Simulation summary

## rosiaite-type manganese(II) antimonate
LDA results
largest on-site spin moment: 4.397 μ_B
experimental value: MnSb2O6 (trigonal chiral P321): ordered moment = 4.6 μB (for Mn, 2.6 K, neutron powder diffraction)